Calculated properties

formula; symmetry; system; functional; remark; result; lab value
BiBrSe; Pnma; -1.6% uniaxial strain along [100]; PBE+D3(BJ); -; atomic volume 29.2 Å3/atom; -
AsBInP; Pmm2; -; PW91; doubtful; DOS near EF (about ±0.2 eV) 0.073 states/eV per atom; -
YScGa4N6; Cm; -; PBEsol0; -; computed smallest direct gap 4.556 eV; -
Hf2O8TiW; Pmmm; +1.6% uniaxial strain along [100]; PBEsol; -; atomic volume 11.7 Å3/atom; -
Ge2O8PbSi; P3m1; -; PBEsol; without LO-TO splitting; highest phonon wavenumber at q = 0 (without LO–TO splitting) 1111 cm^-1; -
hexagonal close-packed Ti; -; +2.25% uniaxial strain along [0001]; PBEsol; -; "DOS near EF (about ±0.2 eV) 1.085 states/eV per atom; average band velocity magnitude at EF 2.696 10⁵ m/s; energy difference ΔE with respect to the unstrained lattice 3.895 meV/atom; applied uniaxial stress (σ > 0 for tension) 3.321 GPa"; -
mullite-type Al4Bi2O9; -; -2% biaxial strain in the (001) plane; PBEsol; -; "unit cell dimension a 7.537 Å; length of lattice vector b 7.986 Å; c 5.777 Å; D_calc 6.397 g cm⁻³; mean nearest-neighbor separation 1.852 Å; minimum first-shell coordination distance d_min of O 1.737 Å"; "Al4Bi2O9 (Pbam): a = 7.72, b = 8.108, c = 5.703 Å (rotating-crystal X-ray diffraction, on the paper's own axes); unstrained Al4Bi2O9 (Pbam): density = 6.12 g/cm³"
skutterudite LaP12Ru4; -; +0.5% uniaxial strain along [001]; r2SCAN+D3(BJ)-ATM; -; "DOS near EF (about ±0.4 eV) 0.201 states/eV per atom; energy difference ΔE with respect to the unstrained lattice 0.341 meV/atom; applied uniaxial stress (σ > 0 for tension) 1.370 GPa"; -
Fe2CoNi; Pmmm; -1% uniaxial strain along [010]; LDA; -; net spin moment 1.17 Bohr magnetons per atom; -
NbW2MoSe8; Pmm2; -; GFN1-xTB (tight binding); -; DOS near EF (about ±0.4 eV) 0.306 states/eV per atom; -
rock-salt InSe; Fm-3m; -; PET-MAD-S 1.6 (machine-learned potential); -; B0 52 GPa; bulk modulus = 51.2 GPa (rock-salt, high-pressure phase, extrapolated to zero pressure, powder XRD)
SrCeO3; P3m1; -; PBEsol+U; doubtful; electron band mass 7.39 m_0; -
CaCdMg10; P6/mmm; -; PET-OMAD-S (machine-learned potential); -; E_form 0.09 eV/atom; -
LiZn; R-3m; at 6 GPa; PBEsol; -; "DOS near EF (about ±0.2 eV) 0.310 states/eV per atom; average band velocity magnitude at EF 9.911 10⁵ m/s"; -
AlB7N4P4; Pmm2; -; LDA; doubtful: it includes the strain energy of another functional's geometry; E_form -0.53 eV/atom; -
C5Ge3Hf2Si6; P3m1; -; rev-vdW-DF2; -; E_form 0.05 eV/atom; -
AlAs; -; +1% biaxial strain in the (001) plane; GFN1-xTB (tight binding); -; lowest ω_opt(Γ) (< 0 if imaginary) 331.6 cm^-1; -
ZrGe2SiO8; P3m1; -; rigid-ion Morse (force field); -; atomic volume 22.5 Å3/atom; -
Ca3BN2Br3; R32; +3% biaxial strain in the (0001) plane; r2SCAN; -; out-of-plane strain normal to (0001) -2.097 %; -
C2FeLi2O6; P2_1/c; -; PBE+U; -; largest atomic spin magnetic moment 3.750 Bohr magnetons; -
CoRhRu2; Pmm2; -; PBEsol; not the ground state; "D_calc 11.94 g cm⁻³; mean nearest-neighbor separation 2.571 Å; unit cell dimension a 2.662 Å; length of lattice vector b 4.166 Å; c 4.566 Å; average nearest-neighbor distance at the 12-coordinate Rh site 2.618 Å"; -
ClKO3; Pnma; +4.5% shear strain between [001] and [100]; LDA; -; computed smallest direct gap 5.263 eV; unstrained ClKO3 (P21/m): band gap = 8.0 eV (reflection and photoemission yield spectra)
GeO8Si2Ti; P-1; on the lattice of SnSi2GeO8; r2SCAN; -; directionally averaged hole effective mass (harmonic mean) 1.510 m_0; -
ordered Hf0.75Ti0.25O2; P4/mmm; on the lattice of Hf3ZrO8; PBE; -; computed smallest direct gap 1.337 eV; -